First-principles data

## ZrSi2C3 (Imm2, orthorhombic), -3.6% (100) biaxial strain, out-of-plane dimension fixed
HSE06 hybrid DFT results
theoretical minimum direct band gap: 0.880 eV
strain energy: 54.29 meV/atom
average in-plane stress (tensile positive): -21.38 GPa

## Cd3SnTe4 (I-42m, tetragonal)
GGA-PBEsol results
heat of formation: -0.24 eV/atom

## MoTi2Zn (P4/mmm, tetragonal)
GGA-PBEsol results
electronic density of states near the Fermi level (within about 0.2 eV): 0.940 states/eV per atom
Fermi-surface average of vF: 3.237 10⁵ m/s
G_VRH: 45.10 GPa
E_Hill: 122.5 GPa
C11: 232.6 GPa
C12: 124.0 GPa

## V6C3N (R3, rhombohedral), cell parameters taken from Ta6C3N
r2SCAN meta-GGA results
electronic density of states near the Fermi level (within about 0.2 eV): 0.834 states/eV per atom

## Sc4PAs3 (Cmmm)
AM05 results
theoretical Eg: 0.00 eV

## Cu4Ti3Zr (P4mm, tetragonal)
TM results
remark: doubtful: it includes the strain energy of another functional's geometry
heat of formation: -0.10 eV/atom

## Cd3BeS3Se (P3m1, trigonal), at a pressure of 1 GPa
HSE06 hybrid DFT results
theoretical Eg: 1.97 eV

## BS (R3m, rhombohedral)
HSE06 hybrid DFT results
theoretical Eg: 2.97 eV
experiment: BS (rhombohedral layered r-BS, R-3m): band gap 3.1 eV (powder, 300 K, UV-visible absorption spectroscopy)

## NiIrYP2 (I-4m2, tetragonal)
OFR2 results
electronic density of states near the Fermi level (within about 0.2 eV): 0.643 states/eV per atom

## Rh3La2Ge (R-3m, rhombohedral), (0001)-plane biaxial strain: -3%
r2SCAN meta-GGA results
remark: without LO-TO splitting
top zone-centre optical mode: 261 cm⁻¹

## Ta2ZnO6 (Imm2, orthorhombic)
GGA-PBEsol results
theoretical Eg: 2.94 eV
experiment: Ta2ZnO6 (Pbcn): band gap 4.36 eV

## Zn3Cd2S4Se (Imm2, orthorhombic)
PET-OMat-S (machine-learned potential) results
mean atomic volume: 23.1 Å3/atom

## Pb3GeS4 (R-3m, rhombohedral), cell parameters taken from Pb3SnS4
DFT-LDA results
theoretical Eg: 0.21 eV

## Mg2Zn3S5 (Imm2)
MGGAC results
theoretical Eg: 3.73 eV

## Pd7Zn (I4/mmm)
PET-OMAD-S (machine-learned potential) results
G_VRH: 47.93 GPa
E_Hill: 132.3 GPa
C11: 215.5 GPa
C12: 169.7 GPa
C13: 169.7 GPa
C33: 212.8 GPa

## Zr3Li (P63/mmc, hexagonal)
GGA-PBEsol results
minimum optical phonon frequency ω_min at the Γ point (imaginary modes negative): -46.78 cm⁻¹

## ZnFeRuTa (F-43m, cubic)
SevenNet-l3i5 (machine-learned potential) results
remark: without LO-TO splitting
top zone-centre optical mode: 205 cm⁻¹

## DyVO4 (I41/amd)
GGA-PBEsol results
ρ: 5.835 g/cm^3
mean distance to the closest neighbouring atom: 1.806 angstrom
lattice parameter a: 7.121 angstrom
cell parameter along the c axis: 6.229 angstrom
mean Dy–neighbor distance (8 nearest neighbors): 2.354 angstrom
experiment: a = 7.09, c = 6.27 Å (ZrSiO4 type)

## CaIrO3-type MgSiO3, +2% uniaxial strain parallel to [010]
WC results
strain energy: 3.822 meV/atom
uniaxial normal stress (compression negative): 7.330 GPa

## AlSi5Mo2Ru4 (I4/mmm, tetragonal)
GGA-PBEsol results
mean atomic volume: 12.9 Å3/atom

## Sn2Sb2Te3Se2 (Cm, monoclinic)
LAK results
remark: doubtful: it includes the strain energy of another functional's geometry
mixing energy relative to Sn2Sb2Se5 and Sn2Sb2Te5 in the Cm structure: 22.33 meV/atom

## YZnNiGe2 (F222)
r2SCAN meta-GGA results
electronic density of states near the Fermi level (within about 0.4 eV): 0.232 states/eV per atom

## Sn2Ge5C (Cmm2, orthorhombic), (100)-plane biaxial strain: +1.6%
DFT-LDA results
minimum optical phonon frequency ω_min at the Γ point (imaginary modes negative): 67.46 cm⁻¹

## Sc4SnSe7 (P-3m1, trigonal)
DFT-LDA results
theoretical minimum direct band gap: 1.006 eV